Computed values

crystal & symmetry & case & expt. & functional & volume [Å³/atom] \\
\hline
Cd$_{2}$HgS$_{3}$ & No. 119 & - & - & Stillinger-Weber (force field) & 24.9 \\
2H-silicon carbide & - & ε$_{biax}$ = -1.5% in the (0001) plane & unstrained SiC (P63mc): volume = 10.34 Å³/atom (diffraction) & DFT-PBEsol & 10.1 \\
PbCd2S2Se & P3m1 & - & - & MACE-MPA-0 (machine-learned potential) & 30.1 \\
cubic vanadium monoxide & - & ε$_{biax}$ = -3% in the (110) plane & unstrained VO (Fm-3m): volume = 8.57 Å³/atom (diffraction) & MACE-MPA-0 (machine-learned potential) & 10.6 \\
Al$_{5}$N$_{3}$P$_{2}$ & No. 166 & - & - & PET-OMat-S (machine-learned potential) & 11.2 \\
Mg3MnTe4 & P-4m2 & +1.5% biaxial strain in the (001) plane & - & MACE-MPA-0 (machine-learned potential) & 34.4 \\
AlB2-type titanium diboride & No. 191 & - & volume = 8.59 Å³/atom (diffraction) & SevenNet-0 (machine-learned potential) & 8.6 \\
InNbSe₂Te₂ & No. 187 & - & - & rev-vdW-DF2 & 25.5 \\
Y$_{2}$PCl$_{3}$ & No. 123 & - & - & DFT-PBEsol & 26.0 \\
ScAlN$_{2}$ & No. 8 & - & - & DFT (LDA) & 11.2 \\
PtNi3Ge2Si2 & Amm2 & - & - & MACE-MPA-0 (machine-learned potential) & 13.2 \\
HfTaMoC3 & P-3m1 & -2.25% uniaxial strain along [11-20] & - & DFT-r2SCAN & 11.2 \\
Pt2Mo-type MoNi$_{2}$ & - & ε$_{biax}$ = -1% in the (001) plane & - & PET-MAD-S 1.6 (machine-learned potential) & 11.9 \\
HfTiSe4 & P21/m & - & - & DFT-PBE & 22.2 \\
TiVSi$_{4}$ & No. 22 & under an applied pressure of 1.5 GPa & - & DFT-r2SCAN & 13.1 \\
PtCu$_{5}$Al$_{2}$ & No. 166 & under an applied pressure of 6 GPa & - & DFT-PBE & 12.5 \\
titanium dioxide-II & - & - & TiO2 (P42/mnm): volume = 10.41 Å³/atom (diffraction) & optB88-vdW & 10.4 \\
CdIn & R-3m & - & - & DFT-PBE & 25.3 \\
CuAl2-type iron distannide & - & magnetic ordering: ferromagnetic & FeSn2 (I4/mcm): volume = 18.92 Å³/atom (295 K, diffraction) & DFT-PBEsol & 18.1 \\
SbBN$_{2}$ & No. 187 & - & - & rev-vdW-DF2 & 13.8 \\
CaFe$_{2}$PAs & No. 107 & uniaxially strained by -3% along [100] & - & DFT-PBEsol & 14.8 \\
yttrium chloride & No. 12 & - & volume = 31.05 Å³/atom (diffraction) & MACE-MPA-0+D3(BJ) (machine-learned potential) & 30.4 \\
In2GaAl2N5 & R3m & - & - & DFT-PBEsol & 12.6 \\
PbSi & No. 216 & - & - & DFT-PBE & 31.0 \\